Crystal & Symmetry & System & Functional & E$_{vac}$ − E$_{VBM}$ [eV] & experiment \\
\hline
lithium orthotellurate (Li$_6$TeO$_6$) & #148 & (10$\bar{1}$1) surface plane, slab thickness = 10.0 Å & GGA-PBE & 4.99 & - \\
Hg$_2$SiO$_4$ & #70 & free-standing 2D crystal, 1L & HSE06@PBE & 7.98 & - \\
(0001)-oriented AlGaO$_3$ surface & #148 & slab thickness = 17.9 Å & HSE06@PBE & 7.87 & - \\
HgGeSe2 & Pmn21 & (100) surface, 7.8 Å film & GGA-PBEsol & 5.49 & - \\
(11$\bar{2}$0)-oriented Zn$_3$Cd$_2$S$_3$Te$_2$ surface & #160 & slab thickness = 8.2 Å & PBE+D3 & 5.37 & - \\
barium selenite (BaSeO$_3$) & #11 & (1 0 0) surface plane, slab thickness = 8.9 Å & r²SCAN & 5.21 & - \\
bismuth selenide (Bi$_2$Se$_3$) & - & free-standing 2D crystal & HSE06+D3(BJ) & 6.37 & - \\
(11$\bar{2}$0)-oriented Si$_2$GeSn surface & #160 & film thickness: 8.1 Å, termination: H & GGA-PBE & 4.58 & - \\
HgCdBr$_4$ & #12 & free-standing 2D crystal, 1L & PBEsol+D3(BJ) & 7.13 & - \\
β-gallium selenide & #194 & free-standing 2D crystal, 2 ML & PBE+D3 & 5.46 & GaSe (P-6m2): ionisation energy = 5.4 eV (ultraviolet photoemission in ultrahigh vacuum) \\
zirconium silicate (ZrSiO$_4$) & - & thin film exposing the (110) face, ~9 Å thick & GGA-PBEsol & 7.85 & - \\
Al$_2$GaN$_3$ & - & thin film exposing the (010) face, thickness ≈ 14 Å, indexed as {110} in the underlying cubic cell & DFT-LDA & 5.74 & - \\